Simulation summary

## In₂Ga₂AsSbP₂ in Pm, No. 6
r2SCAN meta-GGA results
volume: 25.6 Å³/atom

## SrZrO2S in P4mm
SevenNet-l3i5 (machine-learned potential) results
volume: 19.1 Å³/atom

## SrLa₂SnO₆ in R3̄, No. 148, ε_[112̄0] = -3%, uniaxial
r²SCAN+SOC results
volume: 15.5 Å³/atom

## RuIr₃Ga₄ in Im3̄m, No. 229
PET-OMAD-S (machine-learned potential) results
volume: 13.6 Å³/atom

## LiScC in F4̄3m, No. 216, ε_[111] = +1%, uniaxial
DFT (PBEsol) results
volume: 12.2 Å³/atom

## SrCaFe₄Ge₄ in Cmmm, No. 65
r2SCAN meta-GGA results
volume: 18.3 Å³/atom

## B20 MnSi in P213, +2.25% biaxial strain in the (001) plane
HSE06 hybrid DFT results
remark: doubtful
volume: 13.1 Å³/atom
measured: unstrained MnSi (P213): volume 11.82 Å³/atom (diffraction)

## V₄W in I4/m, No. 87
HSE06 hybrid DFT results
volume: 13.6 Å³/atom

## TaPt in P4/mmm, No. 123
MACE-MPA-0 (machine-learned potential) results
volume: 16.4 Å³/atom

## CoNi₄ in Immm, No. 71
HSE06 hybrid DFT results
volume: 11.4 Å³/atom

## KRbAuBr₃I in Pm, No. 6
HSE06 hybrid DFT results
volume: 39.1 Å³/atom

## In₄AlAs₅ in I4̄m2, No. 119
PET-OMAD-S (machine-learned potential) results
volume: 27.1 Å³/atom